Formula  Symmetry  Case  Functional  Remark  Result  measured
zinc oxide (10-10)  -  8.4 Å thick film  PBEsol  -  electron affinity χ 4.86 eV  electron affinity = 4.6 eV ((10-10) face)
orthorhombic NiFeB2 (100)  No. 31  7.7 Å thick film  RPBE  doubtful  vacuum work function 4.94 eV  -
monoclinic TiHf4C2N3  No. 8  substitutional Ta on the Hf site (site 2 of 4), sublattice concentration 1/12  r2SCAN  -  cell length a 5.542 Å; lattice constant b 3.199 Å; lattice parameter c 13.07 Å; average distance from the dopant site to its 6 nearest neighbors 2.267 Å; change in average atomic volume -0.921 %  -
In2Ga5As7  P1  neutral As vacancy (site 2 of 7), 28-atom cell, from the pure elements  MACE-MPA-0 (machine-learned potential)  -  formation energy 2.35 eV  -
monoclinic Cs2O6BrCl (010)  No. 8  6.4 Å thick film  HSE06@PBE  -  calculated smallest direct gap 5.939 eV  -
orthorhombic SiPBr  No. 46  substitutional Te on the Br site, sublattice concentration 1/10  PBE+D3(BJ)  -  total magnetic moment per cell 1 Bohr magnetons; maximum spin magnetic moment on a single atom 0.176 Bohr magnetons  -
K2PtCl6-type rubidium hafnium chloride  -  -  HSEsol  -  calculated band-gap energy 5.46 eV  -
cubic In4CN3  No. 221  substitutional As on the C site, sublattice concentration 1/4  PBE+D3  doubtful: it includes the strain energy of another functional's geometry  substitution energy E_sub -1.11 eV  -
orthorhombic ordered PbS0.8Se0.2 (010)  No. 71  8.9 Å thick film  LDA  -  electron affinity χ 3.90 eV  -
willemite-II silicon nitride  No. 220  substitutional Sb on the Si site, Sb doping level: 16.7%  rSCAN  doubtful: the moment doesn't fit the electron count, so bands are partly filled on this k-mesh  total magnetic moment per cell 0.591 Bohr magnetons; maximum spin magnetic moment on a single atom 0.108 Bohr magnetons  -
tetragonal BiOCl  P4/nmm  -  PBE+D3(BJ)  -  cell length a 3.907 Å; lattice parameter c 7.328 Å; D_calc 7.730 g cm⁻³; mean distance to the closest neighbouring atom 2.576 Å; average interlayer spacing 7.329 Å  a = 3.891, c = 7.369 Å (PbFCl type, 299 K), density = 7.72 g/cm³ (tetragonal, 298 K)
cubic SnAgLi2  No. 225  substitutional Pb on the Sn site, sublattice concentration 1/8  LDA  -  density of electronic states g(E) within roughly 0.4 eV on either side of the Fermi level 0.277 states/eV per atom  -
ordered GeTe0.5Se0.5  -  isolated sheet  PET-OMAD-S (machine-learned potential)  -  ΔEf -0.08 eV atom⁻¹  -
rhombohedral ordered InP0.5As0.5 (11-20)  No. 160  4.2 Å thick film  PBEsol  -  calculated smallest direct gap 1.708 eV  -
orthorhombic Ni3CoHf2Si4  No. 21  -  PBEsol  -  calculated band-gap energy 0.00 eV  -
monoclinic ZrHfCN (010)  No. 11  6.5 Å thick film  PBEsol  -  surface energy 3.36 J/m²  -
monoclinic sodium carbonate  No. 12  substitutional B on the C site, B doping level: 25%  r2SCAN  -  cell length a 8.846 Å; lattice constant b 5.325 Å; lattice parameter c 5.946 Å; average distance from the dopant site to its 3 nearest neighbors 1.354 Å; change in average atomic volume 1.141 %  -
monoclinic ordered In0.25Al0.75N (010)  No. 8  4.8 Å thick film  HSE06@PBE  -  electron affinity χ 3.77 eV  -
tetragonal TiSrBaO4  No. 107  -  PBE  -  calculated smallest direct gap 2.107 eV  -
alpha-gallium oxide (0001)  No. 167  4.5 Å thick film  PBE0@PBE  -  calculated smallest direct gap 4.918 eV  bulk Ga2O3 (corundum, R-3c): smallest direct gap = 5.32 eV
Sn2GeSeTe2  P3m1  (11-20) surface, 4.3 Å film  r2SCAN  -  mean distance to the closest neighbouring atom 2.763 Å; film thickness (nucleus to nucleus) 2.039 Å; shortest nearest-neighbor distance 2.574 Å  -
monoclinic KH2PO3S  No. 8  neutral vacancy on the O sublattice (next to 1 H), 32-site supercell  mBJ  -  calculated largest energy gap near the Fermi level 6.968 eV; calculated HOMO-LUMO energy gap ΔEHL 6.968 eV  -
hexagonal WNbS4  No. 187  neutral Nb-on-W antisite defect, 24-atom supercell, referenced to the pure elements  r2SCAN+D3(BJ)  doubtful: it includes the strain energy of another functional's geometry  formation energy -0.87 eV  -
beta-Ag2Te  P21/c  neutral Ag vacancy (10-fold site), 24-atom cell  r2SCAN  -  average outward breathing displacement of the defect's nearest neighbours -0.052 Å; largest atomic shift in the host crystal 0.210 Å  -